Within revPBE+D3, cubic copper nitride is found to have an E_form of 0.54 eV/atom. As measured, it has a formation enthalpy of 74.4 kJ/mol (D0_9, 298.15 K). C16 Zr2Ni [#140] was studied in revTPSS, where its E_form equals -0.33 eV/atom. As measured, it has a formation enthalpy of -112 kJ/mol (powder, calorimetry).